First-principles data

At the PW91 level, Ga2Al4As3Sb3 [Pm] shows a CBM effective mass of 0.06 m_0.
Measurements on HfSiO4 (I41/amd) find a formation enthalpy of -2050 kJ/mol (powder, 298 K, drop solution calorimetry). At the DFT-PBE level, hafnon (hafnium silicate) (remark: doubtful: it includes the strain energy of another functional's geometry) shows a formation energy from the elements of -3.09 eV per atom.
At the DFT-PBEsol level, Cd2SeTe [R3m] shows a formation energy from the elements of -0.45 eV per atom.
At the DFT-PBE level, the point defect V_N (q = 0) (next to 1 Al and 3 Ga) in Al2 Ga3 In1 N6 [Cm] (24-atom cell, from the pure elements) shows a formation energy of 3.74 eV.
In the lab, HfO2 (phase not stated) shows an electron affinity of 2.7 eV. At the DFT (r2SCAN) level, the (100) rutile hafnium oxide surface (12.1 Å film) shows an electron affinity of 3.57 eV.
At the DFT-PBEsol level, a neutral C vacancy (site 2 of 3) in Ti8C5 [R-3m] (26-atom cell) shows a DOS within ~0.4 eV of E_F of 0.505 states/eV per atom.
At the MS2 level, the point defect Cᵢ (q = 0) in MoSi2-type FeAl₂ [I4/mmm] (27-atom cell) shows a total spin magnetic moment of the cell of 2.088 μB and a maximum atom-resolved spin moment of 0.829 μB.
According to hybrid DFT (HSE06), the (010) Mg2 O3 Zn1 surface [Immm] (4.3 Å film) has an E_vac − E_VBM of 5.97 eV.
According to optB86b-vdW, a (001) slab of magnesium oxide (about 10 Å thick) has an electron affinity of 1.95 eV.
Measurements on NiFe (alloy, Fm-3m) find an ordered moment of 2.6 μB (for Fe, neutron diffuse scattering). At the RPBE level, L10 NiFe [P4/mmm] shows a DOS within ~0.2 eV of E_F of 0.583 states/eV per atom, a mean magnitude of the group velocity on the Fermi surface of 4.825 10⁵ m/s, a degree of spin polarisation around E_F of -44.23 % and a maximum atom-resolved spin moment of 2.665 μB.
At the PET-OMAD-S (machine-learned potential) level, the point defect V_Ge (q = 0) in Ge1 Si7 [P4̄3m] (32-atom cell, Ge-rich) shows a formation energy of 3.43 eV.
According to PET-MAD-S 1.6 (machine-learned potential), AlIn3Ga4As8 [P3m1] has a mean atomic volume of 24.9 Å^3/atom.
According to PET-OMAD-S+D3(BJ) (machine-learned potential), a 2D sheet of Hf1 Se4 Zr1 [P2₁/m] (2 layers) has a cleavage energy of 0.77 J/m2.
According to DFT (r2SCAN), As1 Ga3 Sb2 [Imm2] has a length of lattice vector a of 4.232 Å, a cell parameter along the b axis of 12.68 Å, a c of 5.971 Å, a volumetric mass density of 5.467 g/cm³, a mean nearest-neighbor separation of 2.527 Å and a minimum nearest-neighbour distance of 2.460 Å.
According to PBE+D3(BJ), a 2D sheet of S2 Se2 Sn1 Zr1 [Pm] (1 layer) has a cleavage energy of 0.35 J/m2.
According to r2SCAN+D3(BJ), Ag1 Bi1 Cl2 O1 [Cmcm] has a computed E_g^dir of 1.619 eV.